{"compound": "bismuth oxide", "space_group": "Fdd2", "experiment": "Bi2O3 (P-421c): volume 16.88 Å³/atom (diffraction)", "method": "PET-OMAD-S (machine-learned potential)", "cell volume per atom [Å3/atom]": 16.4}
{"compound": "ordered In1.5Al0.5O3", "space_group": "R3", "system": "under biaxial strain of +1.6% in the (0001) plane", "method": "WC", "calculated bandgap [eV]": 1.31}
{"compound": "NaMnAs", "space_group": "P4/nmm", "system": "under biaxial strain of -2.4% in the (110) plane", "method": "PBE", "magnetic moment per atom [Bohr magnetons per atom]": 0.00}
{"compound": "EuPbSeTe", "space_group": "R3m", "method": "SevenNet-0 (machine-learned potential)", "cell volume per atom [Å3/atom]": 32.9}
{"compound": "GaB2N2As", "space_group": "P3m1", "system": "pressurized to 10 GPa", "method": "PBEsol", "ΔV/V [%]": -4.727}
{"compound": "SiGe", "space_group": "Cm", "system": "+1.5% uniaxial strain along [100]", "method": "LDA", "ΔE vs. the undeformed cell [meV/atom]": 1.990, "σ (uniaxial, tension positive) [GPa]": 2.077}
{"compound": "Nb2O5", "space_group": "Pmmn", "system": "+2.25% biaxial strain in the (010) plane", "experiment": "unstrained Nb2O5 (C2/c): volume 11.91 Å³/atom (diffraction)", "method": "LDA", "cell volume per atom [Å3/atom]": 13.9}
{"compound": "CuZn", "space_group": "Pm-3m", "system": "at the lattice parameters of AuZn", "method": "optB86b-vdW", "electronic DOS in a window of about ±0.2 eV centered on the Fermi energy [states/eV per atom]": 0.282, "mean magnitude of the group velocity on the Fermi surface [10⁵ m/s]": 13.24}
{"compound": "Pd4ZnPb", "space_group": "P-6m2", "method": "PBEsol", "remark": "doubtful: it includes the strain energy of another functional's geometry", "E_f [eV atom⁻¹]": -0.25}
{"compound": "TiMo2S3Se3", "space_group": "P3m1", "method": "optB88-vdW", "cell volume per atom [Å3/atom]": 20.2}
{"compound": "Hf2Rh", "space_group": "I4/mcm", "system": "under biaxial strain of -1% in the (100) plane", "method": "r2SCAN", "electronic DOS in a window of about ±0.2 eV centered on the Fermi energy [states/eV per atom]": 1.161, "ΔE vs. the undeformed cell [meV/atom]": 1.207, "⟨σ∥⟩ (tension positive) [GPa]": -0.788}
{"compound": "Ru5Ga3", "space_group": "Cmmm", "method": "PBE", "electronic DOS in a window of about ±0.2 eV centered on the Fermi energy [states/eV per atom]": 0.684, "spin polarization ratio near the Fermi energy [%]": -14.03, "highest spin moment of any atom [μ_B]": 1.389}